First-principles data

At the HSE06 level, SnCd2GeP3As (P1) shows a calculated E_gap of 1.2 eV.
According to PBEsol, Ta4Nb2Zr2SiGe3 (I4mm) (uniaxial [001] strain of +1.6%) has a calculated E_gap of 0.0 eV.
According to PBEsol+DMFT, Hf3TiC2S2 (P3m1) has a calculated E_gap of 0.0 eV.
According to rSCAN, InNiRhMg (F-43m) has a calculated E_gap of 0.0 eV.
At the r2SCAN level, Ni3CuAl3 (R3m) shows a calculated E_gap of 0.0 eV.
According to r2SCAN+rVV10, Mo2TaTe6 (P-6m2) has a calculated E_gap of 0.0 eV.
According to rev-vdW-DF2, PdHf2Si2 (P4/mbm) has a calculated E_gap of 0.0 eV.
According to HSE06, hcp lutetium (uniaxial [11-20] strain of -0.75%) has a calculated E_gap of 0.0 eV. As measured, unstrained Lu (P63/mmc) has a band gap of 0 eV (a metal, no gap).
According to HSE06+D3, zinc indium selenide (R3m) ((0001)-plane biaxial strain: +3%, cell clamped out of plane) has a calculated E_gap of 0.7 eV. Experimentally, unstrained ZnIn2Se4 (phase not stated) has a band gap of 1.82 eV (single crystal, photoelectric measurements).
According to LDA, GaSb (P2/m) has a calculated E_gap of 0.0 eV. As measured, GaSb (zinc blende, F-43m) has a band gap of 0.72 eV (300 K, optical absorption).
According to HSE06@PBE, CABB (Fm-3m) (under biaxial strain of +1.2% in the (001) plane) has a calculated E_gap of 2.0 eV. Experimentally, unstrained Cs2AgBiBr6 (double perovskite, Fm-3m) has a band gap of 2.1 eV (single crystal, indirect).
According to HSE06+D3(BJ), Zr5S4Se6 (C2/m) has a calculated E_gap of 1.2 eV.